DFT results

At the PBE0@PBE level, a (100) slab of CdSn2O3 (cadmium tin oxide) (space group C2/m, monoclinic) (d_slab = 4.6 Å) shows a calculated bandgap of 2.4 eV.

At the LAK level, Al5In3Ga2As10 (aluminum indium gallium arsenide) (space group Pm, monoclinic) shows a calculated bandgap of 1.2 eV.

At the RPBE level, the (100) surface of HfWO4 (space group Cmmm) (10.2 Å film) shows a calculated bandgap of 0.0 eV.

According to GGA-PBEsol, Mg2CdZnTeSO2 (space group Pm) has a calculated bandgap of 0.0 eV.

According to HSE, Al5InN6 (space group C2/m) has a calculated bandgap of 4.6 eV.

According to LDA, O7P2Ti (space group P21, monoclinic) has a calculated bandgap of 2.6 eV.

According to HSE06@PBE, zincblende MgSe has a calculated bandgap of 3.6 eV. Measurements on MgSe (F-43m) find a band gap of 4.05 eV (zinc blende, 300 K).

At the HSE level, a (100) slab of ordered AlAs0.4Sb0.6 (space group I-4m2, tetragonal) (d_slab = 8.5 Å) shows a calculated bandgap of 1.3 eV.

At the GLLB-SC level, BiI6Sb (space group P312, trigonal) shows a calculated bandgap of 2.9 eV.

According to GGA-PBEsol, In2Te5 (space group I4/m) has a calculated bandgap of 0.8 eV.

According to LDA, a (100) slab of CaZn2Ge2 (calcium zinc germanide) (space group P4/nmm, tetragonal) (d_slab = 8.5 Å) has a calculated bandgap of 0.0 eV.

At the HSE06@PBE level, 4H-CSi (space group P63mc, hexagonal) shows a calculated bandgap of 3.2 eV. In the lab, it shows a band gap of 3.27 eV (4H, indirect).

At the r²SCAN level, orthorhombic GeS shows a calculated bandgap of 1.5 eV. In the lab, GeS (Pnma) shows a band gap of 1.59 eV (single crystal, room-temperature absorption).

At the GW (G0W0 from PBE) level, Ti2NiPtSi2 (titanium nickel platinum silicide) (space group P-4m2, tetragonal) shows a calculated bandgap of 0.8 eV.

According to GGA-PBEsol, In2Ga3As5 (space group C2) (remark: doubtful: the gap is so narrow that the bands may be crossed or inverted) has a calculated bandgap of 0.0 eV. Experimentally, Ga0.6In0.4As (alloy, F-43m) has a band gap of 0.9 eV (polycrystal, direct, n-type, extrapolated to 0 K, optical absorption).

At the HSE06@PBE level, As2Br2SSe (space group P21/m, monoclinic) shows a calculated bandgap of 1.9 eV.

According to vdW-DF-cx, a sheet of Cd2In2O5 (space group P-3m1) (1 layer) has a calculated bandgap of 0.9 eV.

At the GGA-PBEsol level, a (110) slab of L10 CuNi (d_slab = 15.7 Å) shows a calculated bandgap of 0.0 eV.

According to LDA, Cl2O2W (space group Pmc21, orthorhombic) has a calculated bandgap of 1.8 eV. Measurements on Cl2O2W (Cc) find a band gap of 2.8 eV (UV-vis diffuse reflectance).

According to LDA, Cu2LiNaSe4Ti (space group P-42m, tetragonal) has a calculated bandgap of 1.2 eV.

At the HSE level, a 2D sheet of SSeSn (space group C2/m, monoclinic) (2 ML) shows a calculated bandgap of 1.5 eV. As measured, SSeSn (alloy, P-3m1) has a band gap of 1.59 eV (nanostructure, diffuse reflectance).

At the PBE+D3(BJ) level, BiClO2Sr (space group Cmcm, orthorhombic) shows a calculated bandgap of 3.4 eV. Experiment gives it a band gap of 3.5 eV (powder).

According to r2SCAN+D3(BJ), a 2D sheet of GaInSSe (space group R3m, rhombohedral) (3 ML) has a calculated bandgap of 1.2 eV.

According to HSE, ilmenite-type LiNbO3 (space group R-3, rhombohedral) has a calculated bandgap of 5.4 eV. Measurements on LiNbO3 (trigonal, R3c) find a band gap of 4.0 eV.

According to AM05, Hf2Ge3SiN8 (space group Pm) has a calculated bandgap of 1.9 eV.

At the GGA-PBE level, TiTaAl2 intermetallic (space group Pmmm, orthorhombic) shows a calculated bandgap of 0.0 eV.

At the PBE+D3(BJ) level, a 2D sheet of MgCd2Cl6 (magnesium cadmium chloride) (space group P-31m, trigonal) (2 ML) shows a calculated bandgap of 3.9 eV.

According to GGA-PBEsol, MoCo2B4 (molybdenum cobalt boride) (space group Immm, orthorhombic) has a calculated bandgap of 0.0 eV.

According to BLYP, KNaTa2O6 (potassium sodium tantalum oxide) (space group R3, rhombohedral) has a calculated bandgap of 4.4 eV.

According to HSE06@PBE, a thin film exposing the (110) face of AlSb (aluminum antimonide) (thickness ~9 Å, As replacing the outermost Sb atoms) has a calculated bandgap of 1.5 eV.

At the WC level, the (11-20) surface of GaAlNP (space group P3m1) (8.6 Å film) shows a calculated bandgap of 1.1 eV.

According to GGA-PBE, the (11-20) surface of AgAuCd2Sb2 (space group R3m) (9.4 Å film) has a calculated bandgap of 0.0 eV.